rock-salt GaN (Fm-3m) / DFT (PBEsol) (remark: without LO-TO splitting) / highest phonon wavenumber at q = 0 (without LO–TO splitting): 242 cm^-1 [experiment: GaN (F-43m): highest zone-centre phonon 552 cm⁻¹]